Task: estimate the PBEsol result for a neutral Ta-on-Ru antisite in Ti3TaRu2 [P4/mmm] (24-atom cell, from the pure elements).
Answer: ΔE_f 2.23 eV

Task: estimate the PET-OMat-S (machine-learned potential) result for trigonal Ni2ZnAl2 [P-3m1].
Answer: B_0 126 GPa

Task: estimate the r2SCAN result for the (001) surface of Rh2Sn [Pnma] (8.0 Å film).
Answer: γ_surf 1.66 J/m^2

Q: What does mBEEF give for trigonal CsLiTeCl6 [P312]?
A: The heat of formation is -1.42 eV per atom.

Task: estimate the BEEF-vdW result for the monoclinic La2PtSn2(010) surface [C2/m] (4.6 Å thick layer).
Answer: vacuum work function 3.18 eV

Task: estimate the r2SCAN result for the trigonal Ti6Bi2N(0001) surface [P-3m1] (9.6 Å thick layer).
Answer: vacuum work function 3.94 eV

Q: What does PBEsol give for the neutral point defect V_Na in orthorhombic K2NaI3 [Immm] (30-atom supercell, elemental reference states)?
A: The ΔE_f is 3.69 eV.

Task: estimate the HSE06 result for orthorhombic Ba2Nb2O7 [Cmc2_1].
Answer: calculated widest band gap in the vicinity of the Fermi level 4.437 eV and calculated energy gap between occupied and unoccupied states 4.437 eV

Task: estimate the HSE12 result for the (110) surface of BaTiS4 [C2/c] (12.7 Å film).
Answer: E_vac − E_VBM 5.56 eV

Q: What does PBEsol give for the cubic CrIrAl2(110) surface [Fm-3m] (4.2 Å thick layer)?
A: The mean nearest-neighbor separation is 2.583 Å, the vertical distance between the film's topmost and bottommost nuclei is 2.415 Å and the min. internuclear distance is 2.555 Å.

Q: What does PBEsol give for CuNi5Ag6Al4 [Fmm2]?
A: The longitudinal wave velocity of the polycrystalline aggregate is 4.963 km/s, the transverse wave speed c_T in a polycrystalline solid is 2.284 km/s and the θ_D from the mean sound velocity is 320.5 K.

Experiment gives SrIn2S4 (Fddd) a volume of 25.66 Å³/atom (diffraction).
Task: estimate the PBEsol result for tetragonal SrIn2S4 [I422].
Answer: cell volume per atom 25.2 Å^3/atom

Task: estimate the PBEsol result for the orthorhombic Mg2GeO4(010) surface [Pbam] (4.5 Å thick layer).
Answer: γ_surf 1.51 J/m^2

Task: estimate the MACE-MPA-0+D3(BJ) (machine-learned potential) result for a sheet of monoclinic Ga6Te4SeS [Cm] (1-layer).
Answer: cleavage energy E_cl 0.30 J/m^2

Q: What does r2SCAN+SOC give for the point defect In_Si in rhombohedral SrNiSi2 [R-3m] (site fraction 1/16) (remark: doubtful: it includes the strain energy of another functional's geometry)?
A: The substitutional energy is 0.99 eV.

Task: estimate the PBEsol result for the neutral point defect Sc_Se (5-fold site) in rhombohedral La3Y3ScSe8 [R-3m] (30-atom supercell, elemental reference states).
Answer: ΔE_f 3.66 eV